Calculated properties

Compound; Space group; System; experimental value; Functional; Remark; Result
GaAl6As7; I-4m2; -; -; PBEsol; -; volume 23 Å³/atom
monoclinic Ni4B3; -; (001)-plane biaxial strain: -2%; -; PBE; -; "density of states within about 0.4 eV of the Fermi level 0.391 states/eV per atom; energy relative to the unstrained cell 9.361 meV/atom; mean in-plane stress, positive in tension -9.306 GPa"
Cd2HgS3; P3m1; +2% biaxial strain in the (0001) plane, other dimensions held; -; r2SCAN; -; calculated smallest direct gap 0.481 eV
indium(I) iodide (InI); P63/mmc; -; InI (Cmcm): volume = 37.20 Å³/atom (diffraction); r2SCAN; -; volume 53 Å³/atom
Sn3C9Si4; P3m1; -; -; PET-OMat-S (machine-learned potential); -; volume 12 Å³/atom
Fe5Ni3; C222; (001)-plane biaxial strain: +2%; -; PBEsol; -; "density of states within about 0.2 eV of the Fermi level 0.880 states/eV per atom; spin polarisation near the Fermi level -52.19 %; largest spin moment on one atom 2.587 μB; energy relative to the unstrained cell 9.623 meV/atom; mean in-plane stress, positive in tension 7.178 GPa"
Ta2Co12P7; P-6; -; -; WC; -; "density of states within about 0.4 eV of the Fermi level 0.858 states/eV per atom; largest spin moment on one atom 0.451 μB"
tungsten triselenide (WSe3); P6/mmm; -; -; LDA; doubtful: it includes the strain energy of another functional's geometry; formation energy 0.2 eV/atom
TaNiSi; F-43m; -; -; PBE; -; "density of states within about 0.2 eV of the Fermi level 0.743 states/eV per atom; mean Fermi velocity 3.737 10⁵ m/s; shear modulus (Hill average) 71.35 GPa; Young's modulus (Hill average) 189.9 GPa; elastic constant C11 276.4 GPa; elastic constant C12 142.0 GPa"
BC8 carbon; -; (110)-plane biaxial strain: -2.4%; unstrained C (phase not stated): band gap = 5.47 eV (indirect); PBE0@PBE; -; calculated band gap 4.1 eV
NbV; Cmmm; -; -; MACE-MPA-0 (machine-learned potential); without LO-TO splitting; highest zone-center phonon frequency 192 cm-1
silica (SiO2); P6222; (10-10)-plane biaxial strain: -1%; -; MACE-MPA-0 (machine-learned potential); -; "energy relative to the unstrained cell 1.883 meV/atom; mean in-plane stress, positive in tension -2.159 GPa"